Computed values

| crystal | symmetry | system | functional | remark | result | experimental value |
|---|---|---|---|---|---|---|
| PtS3TeZr | #156 | - | HSEsol+SOC | - | computed band gap 0.5 eV | - |
| fluorite-type NiSi2 | - | under biaxial strain of -2.25% in the (110) plane | optB86b-vdW | - | lowest optical phonon at the zone centre (negative if imaginary) 289.8 cm⁻¹ | - |
| orthorhombic B2Ru | - | under biaxial strain of +1% in the (010) plane | MGGAC | - | computed band gap 0.0 eV | unstrained B2Ru (Pmmn): band gap = 0 eV (a metal, no gap) |
| C2RhY | #38 | - | MACE-MPA-0 (machine-learned potential) | without LO-TO splitting | highest zone-center phonon 1316 cm⁻¹ | - |